Computed values

formula, space group, experiment, method, remark, magnetic moment [Bohr magnetons per atom]
MnGe, P63/mmc, "MnGe (cubic B20 (FeSi type), P213): saturation moment per atom 1 μB (ceramic, high-field magnetisation)", r2SCAN, -, 1.53
tetragonal O4RhTa, I41md, -, r2SCAN+rVV10, -, 0.00
tetragonal BaBeS6Si2, I4/mcm, -, r2SCAN+rVV10, -, 0.00
Ti2Pt3AuAl14, I4/mmm, -, r2SCAN, -, 0.00
orthorhombic AgCsTe, Pmma, -, r2SCAN, -, 0.00
RuP2O6, C2/c, -, r2SCAN, -, 0.00
hexagonal Ca2IrSi3, P6/mmm, -, r2SCAN, -, 0.00
orthorhombic KMo3NaO10, Pnma, -, r2SCAN+U, -, 0.00
CaMn2(P2O7)2, P1, -, r2SCAN+U, -, 0.00
rhombohedral Ho3Pt2, R-3, -, r2SCAN, 4f moments left out, 0.00
trigonal CuNiTe2Zr, P3m1, -, r2SCAN+rVV10, the magnetic order is undecided, 0.00
triclinic MoS24Sc23Se23Te, P1, -, r2SCAN, the magnetic order is undecided, 0.04
cubic Ga13Tb4, Im-3m, -, r2SCAN, 4f moments left out, 0.00
rhombohedral Ge3Mn4Si, R3, -, r2SCAN, the magnetic order is undecided, 1.14
rhombohedral BiLuO2, R-3m, -, r2SCAN, -, 0.00
rhombohedral BCl2Th2, R-3m, -, r2SCAN+rVV10, -, 0.00
cubic BaIn3Ru, Pm-3m, -, r2SCAN, -, 0.11
trigonal BeLiNbO3, P3m1, -, r2SCAN, -, 0.00
orthorhombic CsS22Sc20, Pmm2, -, PBEsol, -, 0.00
InTa3S6, P-62m, -, r2SCAN+rVV10, -, 0.00
tetragonal CuGeNi16PSeSn3Te, I4mm, -, r2SCAN, -, 0.00
orthorhombic Cd2O3Zn, Imm2, -, HSE06, -, 0.00
LiSr7Ir16O48, P31m, -, r2SCAN, -, 0.15
SrTa2O4, Pmmn, -, r2SCAN, -, 0.00